formula, symmetry, system, theory, remark, result, expt.
cubic Y4N3, Pm-3m, -, PBEsol, -, room-temperature resistivity 32 micro-ohm cm, -
rhombohedral CGa4Cl6O, R3m, -, RS-DDH, -, calculated lowest direct bandgap 4.597 eV, -
tetragonal TaTe4, P4/mcc, uniaxial [001] strain of +1.6%, HSE06, -, average volume per atom 30 Å³ per atom, unstrained TaTe4 (P4cc): volume = 28.89 Å³/atom (diffraction)
delafossite InCuO2, -, -, PET-OMAD-S (machine-learned potential), -, average volume per atom 14 Å³ per atom, volume = 13.60 Å³/atom (diffraction)
rhombohedral Li7TaO6, R3, uniaxial [0001] strain of -2.4%, GW (G₀W₀@PBE), -, calculated lowest direct bandgap 6.962 eV, -
orthorhombic Ta3GaB3, Imm2, -, r2SCAN, doubtful: the cell and its end members may not have kept one structure, ΔE_mix vs. Immm Ta3B4 and Immm Ta3Ga4 168.9 meV/atom, -
tetragonal HfAsN, P4/nmm, -, PBEsol, without LO-TO splitting, highest Γ-point phonon frequency 689 1/cm, -
BaSr5SSe3Te2, Cm, -, vdW-DF-C09, doubtful, me* 0.36 m₀, -
trigonal BaInAlGe2, P3m1, -, r2SCAN, -, density of states N(E) averaged over approximately EF ± 0.2 eV 0.079 states/eV per atom, -
tetragonal Y3Ru2Ni, P4/mmm, (110)-plane biaxial strain: -1%, PBEsol, -, lowest zone-center optical phonon frequency (negative if imaginary) 65.66 1/cm, -
rhombohedral Bi3InS6, R3m, -, HSE06+D3(BJ), -, average volume per atom 24 Å³ per atom, -
Al2SSe2, C2/m, -, PET-OMAD-S+D3(BJ) (machine-learned potential), -, K0 36 GPa, -
spinel CdAl2O4, -, -, PBEsol, -, formation enthalpy -2.5 eV atom⁻¹, "formation enthalpy = -1917 kJ/mol (298 K, Kubaschewski's thermochemical tables)"
monoclinic NbSnS4, P2/m, -, PBEsol+DMFT, -, max. long-lived d moment (PM state) 0.226 Bohr magnetons; maximum equal-time d-shell moment 1.671 Bohr magnetons; mass enhancement factor 1.142, -
Cu2HgGeTe2SSe, Cm, -, HSE06, doubtful: it includes the strain energy of another functional's geometry, formation enthalpy -0.3 eV atom⁻¹, -
orthorhombic CdHgZn2Se4, Amm2, -, MVS, -, hole effective mass mh* harmonically averaged over directions 0.317 m₀, -
hexagonal BaBr2, P-62m, -, PBEsol, -, lowest zone-center optical phonon frequency (negative if imaginary) 39.63 1/cm; average electronic part of the relative permittivity 3.896; direction-averaged n(0) 1.974; birefringence (ne − no) -0.029, "BaBr2 (orthorhombic, Pnma): refractive index = 1.75 (at 589 nm)"
hexagonal LaPtSb, P6_3/mmc, -, r2SCAN, -, formation enthalpy -1.3 eV atom⁻¹, -
monoclinic Mn2VO4, C2/m, -, PBEsol, not the ground state, theoretical density 4.535 g/cm3; average nearest-neighbour interatomic distance 1.915 Å; cell length a 11.24 Å; lattice parameter b 3.112 Å; lattice constant c 5.032 Å; cell angle beta (conventional cell) 110.7 deg, -
monoclinic Fe2CoNi3, P2/m, cell parameters taken from Fe2CoPt3, PBEsol+SOC, -, density of states N(E) averaged over approximately EF ± 0.2 eV 1.058 states/eV per atom; maximum local spin moment 2.965 Bohr magnetons; maximum absolute local orbital moment 0.112 Bohr magnetons, -
rhombohedral BaAs2B2O7, R32, cell parameters taken from BaSb2B2O7, HSE06, -, calculated band gap Eg 5.3 eV, -
monoclinic ordered GaTe0.75Se0.25, Pm, under +3% shear between [100] and [010], r2SCAN+D3(BJ), -, lowest zone-center optical phonon frequency (negative if imaginary) 49.32 1/cm, -
orthorhombic P2S3, Pmn2_1, -, r2SCAN0, -, calculated lowest direct bandgap 4.125 eV, -
tetragonal MgMoRh2, P4/mmm, -, LDA, doubtful, mean carrier speed at the Fermi energy 5.009 10⁵ m/s, -